DFT results

SiC (C2) by GFN1-xTB (tight binding) → electronic density of states near the Fermi level (within about 0.4 eV) 0.210 states/eV per atom
In2SbAs (P-4m2), at 4 GPa by rSCAN (remark: doubtful: the gap is so narrow that the bands may be crossed or inverted) → calculated energy band gap 0.1 eV; vs observed: InAs0.50Sb0.50 (alloy, zinc blende, F-43m): band gap = 0.11 eV (film, 5 K, magneto-infrared transmission)